Calculated properties

r2SCAN+rVV10 predicts that NbBr5 [C2/m] has a volume of 31 Å³/atom. In experiments on NbBr5 (P-1), the volume is 30.28 Å³/atom (215 K, diffraction).
r²SCAN predicts that TiScNaF6 [P-31c] has a formation energy of -3.6 eV/atom.
HSE06 predicts that CsGeIO6 [P312] has a calculated least direct gap of 4.77 eV.
vdW-DF-cx predicts that OsTlO3 [R-3] has a density of 9.00 g/cm³ and an energy above competing phases of 46 meV/atom.